{"compound": "MgPb2S2Se", "space_group": "Immm", "system": "(001) in-plane biaxial strain of -3.6%, no out-of-plane cell relaxation", "method": "SCAN", "calculated direct gap Eg,dir [eV]": 1.266}
{"compound": "GaInAl2N4", "space_group": "P4/mmm", "system": "pressurized to 2 GPa", "method": "revPBE", "electron band mass [m_0]": 0.27}
{"compound": "TiSnSe4", "system": "freestanding sheet", "method": "PBE+SOC", "density of electronic states g(E) within roughly 0.2 eV on either side of the Fermi level [states/eV per atom]": 0.244}
{"compound": "PbSiCl6", "space_group": "C2", "method": "MACE-MPA-0+D3(BJ) (machine-learned potential)", "formation energy from the elements [eV per atom]": -1.25}
{"compound": "HfSSe", "system": "freestanding sheet, under an in-plane biaxial strain of +2%", "method": "DFT (r2SCAN)", "strain-induced change in total energy [meV per atom]": 8.991, "mean normal membrane stress (tension positive) [N/m]": 1.814}
{"compound": "Ga3AlSb4", "space_group": "Amm2", "system": "+2% uniaxial strain along [010]", "method": "PET-MAD-S 1.6 (machine-learned potential)", "volume [Å3/atom]": 29.4}
{"compound": "Sn3SiGe4", "space_group": "P3m1", "system": "+1% biaxial strain in the (0001) plane", "method": "DFT (PBE)", "cell parameter a [angstrom]": 4.320, "lattice constant c [angstrom]": 14.02, "density [g/cc]": 4.944, "avg. NN distance rNN [angstrom]": 2.597, "shortest center-to-vertex distance in the Sn coordination polyhedron [angstrom]": 2.619, "longest Sn–X distance (X = first-shell neighbor) [angstrom]": 2.714}
{"compound": "Sb2GeO5", "space_group": "Imm2", "method": "vdW-DF2", "calculated direct gap Eg,dir [eV]": 0.908}
{"compound": "MgZnO2", "space_group": "P-4m2", "method": "rigid-ion Morse (force field)", "volume [Å3/atom]": 11.9}
{"compound": "CsCl-type ruthenium aluminide", "system": "pressurized to 6 GPa", "method": "DFT (PBE)", "density of electronic states g(E) within roughly 0.2 eV on either side of the Fermi level [states/eV per atom]": 0.787, "Fermi-surface average of vF [10⁵ m/s]": 5.594}
{"compound": "NbTa3Si4", "space_group": "Pmm2", "method": "DFT (LDA)", "volume [Å3/atom]": 15.4}
{"compound": "Sr2CrN3", "space_group": "P-1", "system": "pressurized to 3 GPa", "expt.": "Sr2CrN3 (P-1) at ambient pressure: volume 15.60 Å³/atom (173 K, diffraction)", "method": "DFT (r2SCAN)", "volume [Å3/atom]": 15.2}
{"compound": "NaSr2Fe3O6", "space_group": "Fmmm", "method": "PBE+U", "volume [Å3/atom]": 14.4}
{"compound": "BaSnS2", "space_group": "P2_1/c", "system": "(010) plane strained biaxially by +2%", "expt.": "unstrained BaSnS2 (P21/c): volume 28.57 Å³/atom (diffraction)", "method": "PET-OMat-S (machine-learned potential)", "volume [Å3/atom]": 31.9}
{"compound": "Y2AgO4", "space_group": "I4/mmm", "system": "pressurized to 16 GPa", "method": "DFT (PBEsol)", "remark": "doubtful", "density of electronic states g(E) within roughly 0.2 eV on either side of the Fermi level [states/eV per atom]": 0.070}
{"compound": "ScGa3O6", "space_group": "Cm", "method": "DFT (PBE)", "volume [Å3/atom]": 11.6}